Simulation summary

Calculations on γ-nickel with rev-vdW-DF2 yield a local spin moment on Ni of 0.64 Bohr magnetons. When it is measured, the ordered moment is 0.6 μB (fcc, for Ni, 0 K, neutron diffraction).
With PBE+U, we obtain for Li3NiCoMnO6 (C2) a local spin moment on Ni of 1.67 Bohr magnetons and a local spin moment on Mn of 2.79 Bohr magnetons.
Calculations on nickel tungsten oxide (P2/c, monoclinic) with rev-vdW-DF2 yield a local spin moment on Ni of 1.46 Bohr magnetons. Measurements on it find an ordered moment of 2.25 μB (for Ni, by neutron diffraction, on a single crystal).
With optB88-vdW, we obtain for kagome-staircase nickel orthovanadate a local spin moment on Ni of 1.46 Bohr magnetons. As measured, Ni3V2O8 (Cmce) has an ordered moment of 2.28 μB (single crystal, for Ni, 0.1 K, single-crystal neutron diffraction).